DFT results

Q: What does r2SCAN+rVV10 give for CsHg(PO4)Xe in C2?
A: The average volume per atom is 23.3 Å3/atom.

Task: estimate the DFT (r2SCAN) result for Li2Cu2TeO6 in C2/m.
Answer: average volume per atom 10.7 Å3/atom

Q: What does r2SCAN+U give for Pb2CrWO6 in I4mm?
A: The average volume per atom is 12.6 Å3/atom.

Task: estimate the hybrid DFT (HSE06) result for RbCu2TaTe4 in P2.
Answer: average volume per atom 35.6 Å3/atom

Task: estimate the DFT (r2SCAN) result for Sc2Fe3Rh in R-3m.
Answer: average volume per atom 15.3 Å3/atom

Task: estimate the r2SCAN+U result for Co8O3(PO4)4Cl in P1.
Answer: average volume per atom 11.9 Å3/atom

Q: What does r2SCAN+U give for calcite-type VBO3?
A: The average volume per atom is 9.0 Å3/atom.
In experiments on it, the volume is 8.64 Å³/atom (diffraction).

Task: estimate the DFT-PBE result for K2HgO2 in I4/mmm.
Answer: average volume per atom 22.5 Å3/atom
Experiment gives K2HgO2 (I4/mmm) a volume of 21.47 Å³/atom (diffraction).

Task: estimate the DFT (r2SCAN) result for Cu2MgSnS4 in I-4.
Answer: average volume per atom 20.6 Å3/atom

Q: What does r2SCAN+U give for NiCo2O2F4 in P4_2/mnm?
A: The average volume per atom is 10.7 Å3/atom.

Task: estimate the r2SCAN+U result for Ba2NiF6 in I4/mmm.
Answer: average volume per atom 14.9 Å3/atom

Task: estimate the r2SCAN+D4 result for calomel (HgCl).
Answer: average volume per atom 27.4 Å3/atom
Measurements on it find a volume of 27.35 Å³/atom (diffraction).

Q: What does PBE0 give for BaF2 in P6_3/mmc?
A: The average volume per atom is 17.1 Å3/atom.
In the lab, BaF2 (Fm-3m) shows a volume of 19.86 Å³/atom (diffraction).

Q: What does DFT (r2SCAN) give for RbAuF2 in P4/mmm?
A: The average volume per atom is 20.8 Å3/atom.

Q: What does DFT (r2SCAN) give for Cu2Zn2Ga3P5 in I-4m2?
A: The average volume per atom is 17.7 Å3/atom.

Q: What does r2SCAN+rVV10 give for Li2LaPd2 in I4/mmm?
A: The average volume per atom is 19.3 Å3/atom.

Task: estimate the r2SCAN+rVV10 result for CsCa(OH)3 in R3c.
Answer: average volume per atom 13.1 Å3/atom

Task: estimate the DFT (r2SCAN) result for ScMg5Au4 in R-3m.
Answer: average volume per atom 18.5 Å3/atom

Q: What does r2SCAN+U give for MnO2 in R-3m?
A: The average volume per atom is 11.0 Å3/atom.
Measurements on MnO2 (P42/mnm) find a volume of 9.24 Å³/atom (diffraction).

Q: What does DFT-PBE give for Fe2WO6 in P42/mmc?
A: The average volume per atom is 34.0 Å3/atom.
As measured, Fe2WO6 (Pbcn) has a volume of 10.59 Å³/atom (diffraction).

Task: estimate the DFT (r2SCAN) result for La2Hf2N7 in C2/m.
Answer: average volume per atom 14.6 Å3/atom

Task: estimate the HSEsol result for MgBeSiC2 in P3m1.
Answer: average volume per atom 9.3 Å3/atom

Task: estimate the r2SCAN+rVV10 result for RbTiF4 in P4/mmm.
Answer: average volume per atom 16.7 Å3/atom

Q: What does r2SCAN+U+rVV10 give for TlFeBr3 in Pnma?
A: The average volume per atom is 27.5 Å3/atom.

Q: What does DFT (r2SCAN) give for Ba2PdO4 in I4/mmm?
A: The average volume per atom is 15.6 Å3/atom.

Q: What does hybrid DFT (HSE06) give for La2TaSbO8 in Cm?
A: The average volume per atom is 13.6 Å3/atom.

Task: estimate the DFT-PBE result for Be3As2 in P-4m2.
Answer: average volume per atom 14.8 Å3/atom

Task: estimate the DFT (r2SCAN) result for Rh3Ge in Pm-3m.
Answer: average volume per atom 13.8 Å3/atom

Task: estimate the DFT-PBE result for NaB3O5 in Cc (spin polarisation off).
Answer: average volume per atom 11.2 Å3/atom
Experiment gives NaB3O5 (P21/c) a volume of 11.12 Å³/atom (diffraction).

Task: estimate the DFT (r2SCAN) result for Hf3OsPt4In2 in P4/mmm.
Answer: average volume per atom 18.1 Å3/atom

Q: What does hybrid DFT (HSE06) give for KH2AsO4 in Fdd2?
A: The average volume per atom is 13.5 Å3/atom.

Task: estimate the r2SCAN+U result for K2V4O9 in I-4.
Answer: average volume per atom 17.4 Å3/atom